{"compound": "Cd2TeSe", "space_group": "P-4m2", "system": "holes", "method": "r2SCAN + spin-orbit coupling", "remark": "The undoped crystal's own electrons and holes change the coefficient by 10 μV/K or more up to 10¹⁸ per cm³ at 900 K, and the second set's often at heavier doping and lower temperature too. Those values hang on the gap, and on giving electrons and holes the same relaxation time. r2SCAN usually makes a gap too narrow. HSE06 gives these bands a gap of 1.11 eV", "300 K Seebeck coefficient when doped to 1e+18 carriers per cubic centimeter [μV/K]": 430, "300 K Seebeck coefficient when doped to 1e+19 carriers per cubic centimeter [μV/K]": 251, "300 K Seebeck coefficient when doped to 1e+20 carriers per cubic centimeter [μV/K]": 120, "300 K Seebeck coefficient when doped to 1e+21 carriers per cubic centimeter [μV/K]": 36}
{"compound": "NbSnO4", "space_group": "Cm", "method": "r²SCAN", "maximum longitudinal piezoelectric coefficient e_33* [C/m²]": 1.53, "longitudinal d_max [pC/N]": 10.1, "maximum shear piezoelectric coefficient d [pC/N]": 26.4, "abs(d_h) [pC/N]": 6.5, "largest longitudinal open-circuit electric field per unit uniaxial stress [mV m/N]": 27.1, "max. thickness-mode k² [%]": 3.5}
{"compound": "Ga2Si2O7", "space_group": "P2_1/c", "system": "negative charge carriers (e⁻)", "method": "r2SCAN + spin-orbit coupling", "600 K Seebeck coefficient when doped to 1e+18 carriers per cubic centimeter [μV/K]": -468, "600 K Seebeck coefficient when doped to 1e+19 carriers per cubic centimeter [μV/K]": -273, "600 K Seebeck coefficient when doped to 1e+20 carriers per cubic centimeter [μV/K]": -106}
{"compound": "B3N3H3Br3", "space_group": "Pnma", "method": "r2SCAN+rVV10", "mass-specific isochoric heat capacity at 298 K [J/(g K)]": 0.499}
{"compound": "GeTe2O6", "space_group": "P2_1/c", "system": "at T = 300 K", "method": "r²SCAN", "median speed of the phonons responsible for heat conduction along the easiest heat-flow direction [km/s]": 2.0, "median lifetime of heat-carrying phonons along the direction of highest thermal conductivity [ps]": 20}
{"compound": "FePO4·H2O", "space_group": "C2/c", "system": "at T = 600 K", "method": "r2SCAN+U", "κ_lat [W m-1 K-1]": 2.9, "isotopically pure lattice thermal conductivity [W m-1 K-1]": 2.9, "phonon thermal conductivity κ_ph in grains of size 100 nm [W m-1 K-1]": 2.6, "phonon thermal diffusivity [mm²/s]": 0.89, "constant-volume heat capacity [MJ/(m³ K)]": 3.27, "C_v-weighted anharmonic phonon linewidth as % of frequency": 5.6}
{"compound": "Sn2K2O3", "space_group": "I2_13", "method": "HSE06", "ion-clamped dielectric constant": 4.39, "n": 2.10, "birefringence magnitude": 0.000, "below-bandgap Fresnel reflectance": 0.125, "electronic polarizability α_e [Å³ per formula unit]": 18.5}
{"compound": "marokite (Mn2CaO4)", "measured": "refractive index 2.07 (marokite, at 589 nm, least principal value)", "method": "r2SCAN+U and HSE06", "ion-clamped dielectric constant": 4.81, "ε_0 − ε_∞": 10.1, "n": 2.19, "birefringence magnitude": 0.120, "below-bandgap Fresnel reflectance": 0.140, "electronic polarizability α_e [Å³ per formula unit]": 10.2}
{"compound": "Cu2Cs2Si8O19", "space_group": "P2_1/m", "method": "r²SCAN", "remark": "has imaginary modes; without LO-TO splitting", "highest phonon wavenumber at q = 0 (without LO–TO splitting) [cm-1]": 1230}
{"compound": "TaCuSrS4", "space_group": "P2_1/m", "system": "negative charge carriers (e⁻)", "method": "HSE06 + spin-orbit coupling", "(S²σ/τ)_max at room temperature [×10¹⁰ W/(m K² s)]": 14, "(S²σ/τ)_max at T = 600 K [×10¹⁰ W/(m K² s)]": 21, "(S²σ/τ)_max at T = 900 K [×10¹⁰ W/(m K² s)]": 22}
{"compound": "Ag4MnSe4", "space_group": "I-42m", "method": "r²SCAN", "remark": "has imaginary modes; may be too low, without LO-TO splitting", "phonon cutoff frequency [cm-1]": 298}
{"compound": "RuNiBaO6", "space_group": "C2", "method": "r2SCAN+U", "Ni–O nearest-neighbor distance [Å]": 1.83, "Ru–O nearest-neighbor distance [Å]": 1.84, "Ba–O nearest-neighbor distance [Å]": 2.65}
{"compound": "SnCuDy", "space_group": "P6_3mc", "method": "r2SCAN + spin-orbit coupling", "remark": "The undoped crystal's own electrons and holes change the coefficient by 10 μV/K or more up to 10²⁰ per cm³ at 300 K, up to 10²⁰ at 600 K and up to 10²¹ at 900 K, and the second set's often at heavier doping and lower temperature too. Those values, of which some even have their sign reversed, hang on the overlap, and on giving electrons and holes the same relaxation time. r2SCAN can close a real gap. In the DFT code and without spin-orbit coupling, HSE06 gives these bands no gap", "undoped thermopower S at room temperature with relaxation time inversely proportional to the DOS [μV/K]": 10, "undoped thermopower S at 600 K with relaxation time inversely proportional to the DOS [μV/K]": 24, "undoped thermopower S at 900 K with relaxation time inversely proportional to the DOS [μV/K]": 27}
{"compound": "Li3NbO4 (lithium orthoniobate)", "space_group": "Pmn2_1", "system": "holes", "method": "r2SCAN + spin-orbit coupling", "remark": "The holes are so heavy that they may hop rather than move in bands, which the calculation assumes", "900 K Seebeck coefficient when doped to 1e+18 carriers per cubic centimeter [μV/K]": 932, "900 K Seebeck coefficient when doped to 1e+19 carriers per cubic centimeter [μV/K]": 734, "900 K Seebeck coefficient when doped to 1e+20 carriers per cubic centimeter [μV/K]": 535, "900 K Seebeck coefficient when doped to 1e+21 carriers per cubic centimeter [μV/K]": 338}
{"compound": "double perovskite TaAlCa2O6", "system": "at T = 600 K", "method": "r²SCAN", "upper cut-off frequency enclosing 50% of the integrated spectral thermal conductivity κ(ω) for 100 nm grains [cm-1]": 92, "upper cut-off frequency enclosing 90% of the integrated spectral thermal conductivity κ(ω) for 100 nm grains [cm-1]": 412}
{"compound": "SnSr6O8", "space_group": "Fm-3m", "method": "r²SCAN", "Sr RMS displacement per axis at 298 K [Å]": 0.082, "Sn RMS displacement per axis at 298 K [Å]": 0.062, "O RMS displacement per axis at 298 K [Å]": 0.083}
{"compound": "VSe (vanadium monoselenide)", "space_group": "P6_3/mmc", "system": "at T = 600 K", "method": "r²SCAN", "50% quantile of the κ_L-weighted phonon frequency distribution [cm-1]": 107, "90% quantile of the κ_L-weighted phonon frequency distribution [cm-1]": 172}
{"compound": "Ti4Cr2Ba2O13", "space_group": "C2/m", "method": "r2SCAN+U and HSE06", "highest polar longitudinal optical phonon frequency [cm-1]": 897}
{"compound": "InPt2Zr2Sb", "space_group": "I-42d", "system": "at T = 300 K", "method": "r²SCAN", "a-axis phonon thermal conductivity κ_ph [W m-1 K-1]": 13, "κ_ph ∥ b [W m-1 K-1]": 13, "LTC along the c-axis [W m-1 K-1]": 12}
{"compound": "PtK2Se2", "space_group": "Immm", "method": "r2SCAN+rVV10", "vibrational free energy F_vib at T = 50 K [meV atom⁻¹]": 23, "vibrational free energy F_vib at T = 100 K [meV atom⁻¹]": 18, "vibrational free energy F_vib at T = 200 K [meV atom⁻¹]": -7, "vibrational free energy F_vib at T = 298 K [meV atom⁻¹]": -43, "vibrational free energy F_vib at T = 600 K [meV atom⁻¹]": -197, "vibrational free energy F_vib at T = 1000 K [meV atom⁻¹]": -461}
{"compound": "MgRb3H5", "space_group": "I4/mcm", "system": "holes", "method": "r2SCAN + spin-orbit coupling", "300 K Seebeck coefficient when doped to 1e+18 carriers per cubic centimeter [μV/K]": 528, "300 K Seebeck coefficient when doped to 1e+19 carriers per cubic centimeter [μV/K]": 332, "300 K Seebeck coefficient when doped to 1e+20 carriers per cubic centimeter [μV/K]": 152, "300 K Seebeck coefficient when doped to 1e+21 carriers per cubic centimeter [μV/K]": 46}
{"compound": "MgAl2Cl8 (magnesium tetrachloroaluminate)", "space_group": "C2/c", "method": "r2SCAN and r2SCAN+rVV10", "highest polar longitudinal optical phonon frequency [cm-1]": 577}
{"compound": "HgSnS", "space_group": "P3m1", "method": "r2SCAN and r2SCAN+rVV10", "highest polar longitudinal optical phonon frequency [cm-1]": 325}
{"compound": "GaZrHf", "space_group": "Fmmm", "method": "r²SCAN", "Hf RMS displacement per axis at 298 K [Å]": 0.072, "Zr RMS displacement per axis at 298 K [Å]": 0.074, "Ga RMS displacement per axis at 298 K [Å]": 0.074}
{"compound": "Ge(SO3)2", "space_group": "P21/c", "system": "electrons", "method": "HSE06 + spin-orbit coupling", "600 K Seebeck coefficient when doped to 1e+18 carriers per cubic centimeter [μV/K]": -522, "600 K Seebeck coefficient when doped to 1e+19 carriers per cubic centimeter [μV/K]": -325, "600 K Seebeck coefficient when doped to 1e+20 carriers per cubic centimeter [μV/K]": -145}
{"compound": "Cu3TlSe2", "space_group": "C2/m", "method": "HSE06 + spin-orbit coupling", "thermoelectric power of the undoped crystal along its lowest-resistivity direction at room temperature [μV/K]": 391, "thermoelectric power of the undoped crystal along its lowest-resistivity direction at 600 K [μV/K]": 182, "thermoelectric power of the undoped crystal along its lowest-resistivity direction at 900 K [μV/K]": 93, "Seebeck coefficient α without doping (second most conductive axis, T = 300 K) [μV/K]": -1109, "Seebeck coefficient α without doping (second most conductive axis, T = 600 K) [μV/K]": -631, "Seebeck coefficient α without doping (second most conductive axis, T = 900 K) [μV/K]": -441}
{"compound": "AlFeSr2O6", "space_group": "P4/mmm", "system": "at T = 600 K", "method": "r2SCAN+U", "remark": "metallic, and in good metals electrons carry most of the heat; the lattice part leaves out scattering by electrons, so may be too high", "κ_lat [W m-1 K-1]": 3.8, "isotopically pure lattice thermal conductivity [W m-1 K-1]": 3.8, "phonon thermal conductivity κ_ph in grains of size 100 nm [W m-1 K-1]": 3.3, "phonon thermal diffusivity [mm²/s]": 1.1, "constant-volume heat capacity [MJ/(m³ K)]": 3.53, "C_v-weighted anharmonic phonon linewidth as % of frequency": 5.6}
{"compound": "PdBa", "space_group": "Cmcm", "system": "negative charge carriers (e⁻)", "method": "r2SCAN + spin-orbit coupling", "remark": "The undoped crystal's own electrons and holes change the coefficient by 10 μV/K or more up to 10²⁰ per cm³ at 300 K, up to 10²⁰ at 600 K and up to 10²¹ at 900 K, and the second set's often at heavier doping and lower temperature too. Those values, of which some even have their sign reversed, hang on the overlap, and on giving electrons and holes the same relaxation time", "600 K Seebeck coefficient when doped to 1e+18 carriers per cubic centimeter [μV/K]": 21, "600 K Seebeck coefficient when doped to 1e+19 carriers per cubic centimeter [μV/K]": 19, "600 K Seebeck coefficient when doped to 1e+20 carriers per cubic centimeter [μV/K]": 5, "600 K Seebeck coefficient when doped to 1e+21 carriers per cubic centimeter [μV/K]": -58}
{"compound": "Ruddlesden-Popper Al2La2SrO7", "measured": "Al2La2SrO7 (alloy, I4/mmm): static permittivity 18.8 (microwave dielectric measurement)", "method": "r²SCAN", "low-frequency dielectric constant": 22.0}
{"compound": "CuCo4AlSe8", "space_group": "F-43m", "method": "r²SCAN", "mean Cu on-site force constant [N/m]": 69, "mean Co on-site force constant [N/m]": 223, "mean Al on-site force constant [N/m]": 161, "mean Se on-site force constant [N/m]": 168}
{"compound": "Ga2TeSe4", "space_group": "I4/m", "method": "r2SCAN and r2SCAN+rVV10", "ion-clamped dielectric constant": 9.12, "ε_0 − ε_∞": 9.04, "n": 3.02, "birefringence magnitude": 0.504, "below-bandgap Fresnel reflectance": 0.253, "electronic polarizability α_e [Å³ per formula unit]": 31.5}
{"compound": "NaSi (sodium silicide)", "space_group": "C2/c", "system": "holes", "method": "r2SCAN + spin-orbit coupling", "(S²σ/τ)_max at room temperature [×10¹⁰ W/(m K² s)]": 16, "(S²σ/τ)_max at T = 600 K [×10¹⁰ W/(m K² s)]": 35, "(S²σ/τ)_max at T = 900 K [×10¹⁰ W/(m K² s)]": 46}